Computed values

GaB3N3P (space group Cm) was studied in PBE+D3(BJ), where its volume equals 11 A^3/atom.

Within rVV10, ordered Ge₀.₅Sn₀.₅Br₂ (space group P4/nmm, no. 129) is found to have a volume of 38 A^3/atom.

Ni₅S₈ (space group C2/m, no. 12) was studied in PET-OMat-S (machine-learned potential), where its volume equals 15 A^3/atom.

ordered GaSb₀.₂₅As₀.₇₅ (space group P-43m, no. 215) was studied in GFN1-xTB (tight binding), where its volume equals 25 A^3/atom.

Ba3ZrTi2O9 (space group Cmm2) was studied in rVV10, where its volume equals 14 A^3/atom.

Within DFT (PBEsol), Be₂Si (space group Fm-3m, no. 225) (ε_biax = +1% in the (001) plane) is found to have a volume of 12 A^3/atom.

GaAl (space group Cm) was studied in WC, where its volume equals 17 A^3/atom.

HfGeSi₂O₈ (space group I-4m2, no. 119) (ε_biax = -3% in the (001) plane) was studied in MACE-MPA-0 (machine-learned potential), where its volume equals 10 A^3/atom.

Within DFT (PBEsol), Co₃PdMn₂ (space group P3m1, no. 156) is found to have a volume of 11 A^3/atom.

Within MACE-MPA-0 (machine-learned potential), double perovskite barium magnesium tungstate (space group Fm-3m, no. 225) (-4.5% uniaxial deformation along [001]) is found to have a volume of 14 A^3/atom. When unstrained Ba2MgWO6 (Fm-3m) is measured, the volume is 13.32 Å³/atom (diffraction).

Within PET-OMat-S (machine-learned potential), elpasolite Cs2LiLaCl6 (space group Fm-3m) (at 4 GPa) is found to have a volume of 27 A^3/atom.

Within PET-OMat-S (machine-learned potential), HfSiO₄ (hafnium(IV) silicate) (space group Cmmm, no. 65) is found to have a volume of 10 A^3/atom. When HfSiO4 (I41/amd) is measured, the volume is 10.73 Å³/atom (diffraction).